Computed values

Formula	Space group	Case	Method	Remark	Result	lab value
A15 Ti3Hg	Pm-3n	-	PET-OMAD-S (machine-learned potential)	-	shear modulus (Hill average) 73.16 GPa; Young's modulus (Hill average) 183.4 GPa; elastic constant C11 238.0 GPa; elastic constant C12 66.85 GPa; elastic constant C44 65.88 GPa; Poisson's ratio (Hill average) 0.253	-
cubic ordered K<sub>1.25</sub>Na<sub>0.75</sub>S	P-43m, no. 215	-	r2SCAN+D4	doubtful: it includes the strain energy of another functional's geometry	energy of formation -1.2 eV per atom	-
zinc-blende BeTe	-	+1% [111] uniaxial strain, lateral dimensions fixed	GW (G₀W₀@PBEsol)	-	calculated band gap 2.7 eV	unstrained BeTe (F-43m): band gap 2.8 eV
B2 CoAl	Pm-3m	+2.25% uniaxial strain along [110], other dimensions held	DFT-PBE	-	density of states within about 0.2 eV of the Fermi level 0.440 states/eV per atom; energy relative to the unstrained cell 6.389 meV/atom; uniaxial stress, positive in tension 7.561 GPa	-
MgZnF4	I41md	-	DFT-PBEsol	-	transverse speed of sound in a polycrystal 3.223 km/s; elastic Debye temperature 479.4 K	-
Mg1 O1	-	+1.2% isotropic strain within the (001) plane	GW (G₀W₀@PBE)	-	calculated band gap 6.9 eV	unstrained Mg1 O1 (Fm-3m): band gap 7.83 eV
rock-salt ScN	-	under 3 GPa pressure	DFT-PBEsol	without LO-TO splitting	top optical phonon 318 cm⁻¹	ScN (Fm-3m): highest zone-centre phonon 340.7 cm⁻¹ (film, spectroscopic ellipsometry)
YScN2	P-4m2	-	DFT-PBEsol	-	static permittivity 13	-
zinc-blende Si<sub>0.5</sub>Ge<sub>0.5</sub>	F-43m, no. 216	-0.5% isotropic strain within the (001) plane	DFT-PBEsol	-	Poisson's ratio (Hill average) 0.219; longitudinal speed of sound in a polycrystal 6.359 km/s; transverse speed of sound in a polycrystal 3.814 km/s; elastic Debye temperature 454.7 K	-
cubic Ag3 Br4 Li1	Pm-3m, no. 221	-	PET-OMAD-S (machine-learned potential)	-	transverse speed of sound in a polycrystal 1.340 km/s; elastic Debye temperature 159.7 K	-
trigonal Al2 Si2 Sr1	P-3m1, no. 164	-	DFT-PBEsol	doubtful	Drude plasma energy (in the basal plane) 2.341 eV	-
β-LiAl	-	+2% isotropic strain within the (001) plane	DFT-PBEsol	-	density 1.756 g/cm³; mean distance to the nearest neighbour 2.753 Å; shortest distance from Al to its first shell of neighbours 2.753 Å; longest distance from Al to its first shell of neighbours 2.753 Å; strain normal to the (001) plane -2.291 %	unstrained LiAl (δ, cubic, Fd-3m): density 1.725 g/cm³